| Formula | Symmetry | Functional | Result | lab value |
|---|---|---|---|---|
| cubic Ni2TiIn | Fm-3m, cubic | r2SCAN+rVV10 | lattice parameter a 6.045 angstrom | a = 6.098 Å (X-ray diffraction) |
| PbBiO2Cl | Cmcm | HSE | lattice parameter a 5.647 angstrom; length of lattice vector b 12.587 angstrom; c-axis lattice parameter 5.583 angstrom | a = 5.627, b = 12.425, c = 5.575 Å (diffraction, on the paper's own axes) |
| hexagonal calcium fluoride phosphate | P6_3/m, hexagonal | optB86b-vdW | lattice parameter a 9.368 angstrom; c-axis lattice parameter 6.867 angstrom | a = 9.367, c = 6.884 Å (fluorapatite, synthetic) |
| orthorhombic LuNi | Pnma, orthorhombic | revPBE+D3 | lattice parameter a 6.749 angstrom; length of lattice vector b 4.056 angstrom; c-axis lattice parameter 5.257 angstrom | - |
| orthorhombic CuSe3Br | Pmna, orthorhombic | vdW-DF2 | lattice parameter a 15.025 angstrom; length of lattice vector b 4.962 angstrom; c-axis lattice parameter 7.865 angstrom | a = 14.363, b = 4.488, c = 7.696 Å (diffraction, on the paper's own axes) |
| 1T-ZrSe2 | P-3m1 | r²SCAN | lattice parameter a 3.805 angstrom; c-axis lattice parameter 6.420 angstrom | a = 3.771, c = 6.129 Å |
| monoclinic NiP2 | C2/c | OFR2 | lattice parameter a 6.419 angstrom; length of lattice vector b 5.575 angstrom; c-axis lattice parameter 5.587 angstrom; β 119.48 deg | a = 6.374, b = 5.616, c = 5.629 Å (single crystal, 100 K, single-crystal X-ray diffraction, on the paper's own axes) |
| orthorhombic antimony(III) selenide | Pnma, orthorhombic | MS2 | lattice parameter a 12.121 angstrom; length of lattice vector b 3.985 angstrom; c-axis lattice parameter 11.565 angstrom | a = 11.788, b = 3.979, c = 11.635 Å (300 K, powder XRD, on the paper's own axes) |
| TlCl | Pm-3m | RPBE | lattice parameter a 4.045 angstrom | a = 3.83 Å (CsCl type, 298 K) |
| sillenite-type bismuth silicon oxide | - | B3LYP | lattice parameter a 10.346 angstrom | a = 10.104 Å (sillenite, single crystal) |
| defect chalcopyrite HgIn2Te4 | - | revPBE+D3 | lattice parameter a 6.204 angstrom; c-axis lattice parameter 12.351 angstrom | a = 6.18, c = 12.3 Å |
| cubic sodium chlorate | - | SCAN | lattice parameter a 6.486 angstrom | a = 6.55 Å (NaClO3 type) |
| monoclinic Na2ZnGe2S6 | Cc, monoclinic | r2SCAN-L | lattice parameter a 7.273 angstrom; length of lattice vector b 12.362 angstrom; c-axis lattice parameter 11.507 angstrom; β 100.41 deg | - |
| α-potassium hydrogen fluoride | - | LAK | lattice parameter a 5.552 angstrom; c-axis lattice parameter 6.633 angstrom | a = 5.67, c = 6.81 Å (tetragonal) |
| cotunnite-type PbBr2 | Pnma | revTPSS | lattice parameter a 8.025 angstrom; length of lattice vector b 4.752 angstrom; c-axis lattice parameter 9.677 angstrom | a = 8.059, b = 4.732, c = 9.54 Å (diffraction, on the paper's own axes) |
| MAX-phase Ti2AlN | - | HSEsol | lattice parameter a 2.942 angstrom; c-axis lattice parameter 13.490 angstrom | a = 2.98, c = 13.61 Å (MAX phase) |